Compound  Symmetry  Case  Functional  Volume per atom [A^3/atom]  experimental value
K3AlH6 (potassium hexahydridoaluminate)  P2_1/c  -  r2SCAN  15.2  -
HgAl2S4  Fd-3m  -  r2SCAN  19.6  HgAl2S4 (I-4): volume = 22.07 Å³/atom (diffraction)
CaSrF4  I4_1/amd  -  r2SCAN  14.8  -
VY3Li4O8  C2  -  r2SCAN+U  11.6  -
SrRbBr3  Imma  -  r2SCAN+rVV10  38.7  -
AlAg2BS4  I-4  -  r2SCAN  18.6  -
K2GeTe4  P2_1/c  -  HSEsol  36.8  volume = 37.42 Å³/atom (diffraction)
HfZrN  P3m1  no spin  r2SCAN  16.0  -
SbAsF6OHCl3  Pnma  -  r2SCAN+rVV10  17.3  -
In2SiS3  P-1  -  HSE06  28.2  -
ZnHf2C  P6_3/mmc  -  r2SCAN  16.3  -
Nb2Ti3Ni3Li4O16  P1  -  r2SCAN+U  10.8  -
AlZnPd2La  P4/nmm  -  r2SCAN  19.6  -
Ti3P-type La3Ge  P42/n  -  r2SCAN  32.3  -
SnK2Te4  P2_1/c  -  HSEsol  39.1  -
CdAg2SiTeSe3  Cm  -  r2SCAN+rVV10  26.5  -
Ti3Sn  Pm-3m  -  PBEsol  17.4  -
Nd2Hf3O8Cl2  Pbcn  -  r2SCAN+rVV10  15.8  -
Ga5Pu  I4/mmm  -  r2SCAN  19.4  -
ZnTa2O6 (zinc tantalate)  Imm2  -  r2SCAN  12.1  ZnTa2O6 (Pbcn): volume = 11.32 Å³/atom (diffraction)
ZnZr2C  Cmcm  -  r2SCAN  16.4  -
Al2SiSe  I-42d  -  r2SCAN  23.4  -
FeC2O4·2H2O  C2/c  -  r2SCAN+rVV10  9.1  volume = 9.96 Å³/atom (diffraction)
HfNaSe2  R-3m  -  r2SCAN  22.1  -
P2Br4 (diphosphorus tetrabromide)  P-1  -  r2SCAN+D4  31.6  -
TiMg2Y2  I4/mmm  -  PBEsol  24.5  -
In2MgGe2  P-3m1  -  r2SCAN  23.4  -
Bi4SeS2  R-3m  -  r2SCAN+rVV10  29.1  -
Ni2TiZrH6  Amm2  -  r2SCAN  7.3  -
Mg5TeSe4  I-4m2  -  r2SCAN+rVV10  27.4  -
InBiTe  P-3m1  -  r2SCAN+rVV10  36.5  -
ZnHg3Te4  I-42m  -  r2SCAN  33.6  -